Calculated properties

At the LDA level, B1 yttrium monoselenide shows a volume of 22.5 Å³/atom. As measured, it has a volume of 23.19 Å³/atom (diffraction).

According to PET-OMat-S (machine-learned potential), P_S in hexagonal TaMoS2Se2 [P-6m2] (ε_biaxial = -3%, strain plane (0001) in the ordered-cell basis, doping level 1/8) (remark: doubtful: it includes the strain energy of another functional's geometry) has a substitution energy of 1.39 eV.

At the PBE level, trigonal magnesium cadmium zinc oxide (MgCdZnO3) [P-3m1] shows a bulk modulus of 145 GPa.

At the PBEsol level, Sb_Se (site 1 of 3) in trigonal ordered CdS0.5Se0.5 [P3m1] (1 of 9 replaced) (remark: doubtful: the moment doesn't fit the electron count, so bands are partly filled on this k-mesh) shows a theoretical gap between filled and empty levels of 0.000 eV.

According to PBEsol, a two-dimensional structure of Sc2PCl2I has a lattice constant a of 3.704 Å, a lattice constant b of 7.224 Å and a height between the outermost atoms of 8.667 Å.

According to r²SCAN+D3(BJ), WMo3Se8 [P-6m2] has a lattice constant a of 3.300 Å and a lattice constant c of 26.06 Å.

According to MACE-MPA-0 (machine-learned potential), Co4HfZrGe4 [Cmmm] has an elastic Debye temperature of 373.1 K.

According to MS2, rhombohedral Si7Sb [R-3m] (dopants far apart) has a theoretical widest gap near the Fermi level of 0.714 eV and a theoretical gap between filled and empty levels of 0.000 eV.